HSE run on Cu2CdGeTeS3 in Cm, #8 finished: volume = 22.1 Å³/atom
r²SCAN+rVV10 run on Ba6Hf5S16 in I4/mmm, #139 finished: volume = 25.3 Å³/atom
r²SCAN run on CsPd5As3 in Cmcm, #63 finished: volume = 19.9 Å³/atom
GGA-PBEsol run on Ti4N5 in I4/m, #87 finished: volume = 10.0 Å³/atom
GGA-PBEsol run on L12 TaRh3 in Pm-3m, #221 finished: volume = 14.2 Å³/atom [observed: volume = 14.38 Å³/atom (diffraction)]
r²SCAN+rVV10 run on La4Te2Br3 in P-3m1, #164 finished: volume = 32.9 Å³/atom
r²SCAN run on CuGePSe in Pca21, #29 finished: volume = 20.3 Å³/atom
r²SCAN run on HfAu in P4/nmm, #129 finished: volume = 19.3 Å³/atom
r²SCAN run on Mn2Pd5In in P4/mmm, #123 finished: volume = 15.4 Å³/atom
r²SCAN+rVV10 run on rankinite (tricalcium disilicate) finished: volume = 13.2 Å³/atom [observed: volume = 13.35 Å³/atom (diffraction)]
r²SCAN+rVV10 run on BaPdGe3 in I4mm finished: volume = 21.5 Å³/atom
r²SCAN+rVV10 run on Sr2PdGa in R3m, #160 finished: volume = 33.3 Å³/atom
r²SCAN+U run on LiNiSnO4 in Imma finished: volume = 11.0 Å³/atom
r²SCAN+U+rVV10 run on terbium orthoferrite in Pnma, #62 finished: volume = 11.2 Å³/atom [observed: volume = 11.39 Å³/atom (diffraction)]
r²SCAN+rVV10 run on Tl2ErCl5 in Pnma finished: volume = 26.7 Å³/atom
r²SCAN run on L10 NiPt in P4/mmm finished: volume = 13.1 Å³/atom
r²SCAN+rVV10 run on CsPrHgTe3 in Cmcm, #63 finished: volume = 38.3 Å³/atom
HSE run on Cu2GeTeS2 in Cc, #9 finished: volume = 21.1 Å³/atom
r²SCAN run on Fe2Zn3 in I4/mmm, #139 finished: volume = 13.1 Å³/atom
r²SCAN+rVV10 run on Sc2MgHf in Pmm2, #25 finished: volume = 23.3 Å³/atom
r²SCAN run on scandium orthovanadate in Cmcm, #63 finished: volume = 13.0 Å³/atom [observed: ScVO4 (I41/amd): volume = 11.79 Å³/atom (296 K, diffraction)]
r²SCAN run on Rb24La7BiSb16O48 in P-3m1 finished: volume = 21.4 Å³/atom
r²SCAN+rVV10 run on β-brass (CuZn), ISPIN = 1 finished: volume = 12.3 Å³/atom [observed: CuZn (Pm-3m): volume = 12.77 Å³/atom (diffraction)]
r²SCAN run on TiCd5 in Cmmm, #65 finished: volume = 20.3 Å³/atom